DFT results

At the PBEsol level, MoNi3Zn2 in P4/mmm shows a density of electronic states g(E) within roughly 0.2 eV on either side of the Fermi level of 0.556 states/eV per atom, an isotropic shear modulus μ (Hill approximation) of 89.74 GPa, a VRH Young's modulus of 233.8 GPa, an elastic stiffness c11 of 332.9 GPa, an elastic stiffness c12 of 108.2 GPa and an elastic stiffness c13 of 165.3 GPa. According to PBEsol, Ga5Al3N7Sb in P3m1, #156 (remark: without LO-TO splitting) has a highest Γ-point phonon frequency of 805 cm^-1. According to HISS, Mg3Hf2TiIr3Ga3 in Imm2 has a computed E_gap of 1.68 eV. According to HSE06, LaRu2RhB2 in Cmmm, #65 (at the lattice parameters of YRu2RhB2) has a density of electronic states g(E) within roughly 0.2 eV on either side of the Fermi level of 0.286 states/eV per atom. When Si (P63/mmc) is measured, the band gap is 1.2 eV (4-layer polytype, optical transmission). According to r2SCANh, hexagonal diamond silicon in P63/mmc, #194 has a computed E_gap of 1.04 eV. At the r2SCAN level, Mg2Zn3Se4Te in Imm2, #44 (pressure: 2 GPa) shows a lowest optical phonon frequency at Γ (imaginary shown as negative) of 43.10 cm^-1, an average high-frequency dielectric constant of 5.672 and an orientationally averaged refractive index in the long-wavelength limit of 2.382. At the HSE06 level, orthorhombic cadmium stannate (biaxially strained by +2.4% in the (100) plane, cell otherwise fixed) shows a computed E_gap of 1.90 eV. In the lab, TaS2 (P63/mmc) shows a volume of 19.18 Å³/atom (diffraction). At the rev-vdW-DF2 level, 2H-tantalum disulfide shows a mean atomic volume of 19.2 Å^3/atom. According to r2SCAN, germanium disulfide (GeS2) in I-42d, #122 (-2.4% strain applied along the [110] axis) (remark: without LO-TO splitting) has a highest Γ-point phonon frequency of 404 cm^-1. Experimentally, SnSe2 (P-3m1) has a band gap of 1.02 eV. At the PBEsol+D3(BJ) level, SnSe2 in P-4m2 (remark: doubtful: the gap is so narrow that the bands may be crossed or inverted) shows a computed E_gap of 0.08 eV. At the AM05 level, TaVCo6 in Cmmm (remark: doubtful) shows a net magnetic moment μ of 0.57 μB/atom. According to HSE06, CdZn3S3Te in Cm, #8 ([100] axis strained by +3%, remaining dimensions unchanged) has a computed E_gap of 1.03 eV. At the r2SCAN level, Pd5InSe in P4/mmm, #123 shows a density of electronic states g(E) within roughly 0.2 eV on either side of the Fermi level of 0.451 states/eV per atom. At the LAK level, MgNbGa2 in P4/mmm, #123 (at the lattice parameters of MgZrGa2) shows a density of electronic states g(E) within roughly 0.2 eV on either side of the Fermi level of 0.480 states/eV per atom and an average Fermi velocity of 5.855 10⁵ m/s. At the r2SCAN level, In3GaAl3Sb7 in R3m, #160 shows a lowest optical phonon frequency at Γ (imaginary shown as negative) of 23.93 cm^-1, a mean κ_lat (T = 300 K) of 12.59 W m⁻¹ K⁻¹, a basal-plane (⊥ c) lattice thermal conductivity at room temperature of 15.02 W m⁻¹ K⁻¹, a lattice thermal conductivity κ_L along c at room temperature of 7.718 W m⁻¹ K⁻¹ and a lattice thermal conductivity (κ_xx + κ_yy + κ_zz)/3 at room temperature with one isotope per element of 12.76 W m⁻¹ K⁻¹. At the PET-OMat-S (machine-learned potential) level, In5As3SO2 in Pmm2, #25 (remark: without LO-TO splitting) shows a highest Γ-point phonon frequency of 469 cm^-1. According to PET-MAD-S 1.6 (machine-learned potential), Cs2SnZn2Te4 in C2/m (remark: without LO-TO splitting) has a highest Γ-point phonon frequency of 191 cm^-1. According to PBEsol, YPt4CuGa2 in P4/mmm has a lowest optical phonon frequency at Γ (imaginary shown as negative) of -43.97 cm^-1. At the PBEsol level, K3NaSe2 in P-4m2, #115 shows an elastic stiffness c33 of 33.11 GPa, an elastic stiffness c44 of 5.44 GPa, a Voigt-Reuss-Hill Poisson ratio ν_VRH of 0.322, an isotropic aggregate V_P of 3.458 km/s, an isotropic aggregate V_S of 1.771 km/s and a Θ_D (elastic) of 181.8 K. At the PBEsol level, CaInAl in P-62m, #189 shows a bulk elastic modulus of 47 GPa. According to PBEsol, AlTlBiAsTe4 in P2/m, #10 has an isotropic aggregate V_S of 1.872 km/s and a Θ_D (elastic) of 200.7 K. According to N12, MgHg4STe4 in Imm2 (-1% uniaxial strain along [001]) has a mean atomic volume of 32.4 Å^3/atom. According to LDA, Ag3PSe4 in P-43m, #215 has a ΔH_f of 0.08 eV/atom. According to PBEsol, scandium aluminate (ScAlO3) in P21/m, #11 has a static dielectric constant κ of 10.3.